| Formula | Symmetry | Case | Theory | Theoretical band gap Eg [eV] | measured |
|---|---|---|---|---|---|
| Mo2S3Se | P3m1 | - | HSE06@PBE | 1.16 | Mo2S3Se (alloy, P63/mmc): optical gap = 1.79 eV (1 layer, photoluminescence) |
| ordered Zn₀.₅Hg₀.₅S | P4̄m2, #115 | on the lattice of CdHgS2 | PBE | 0.32 | - |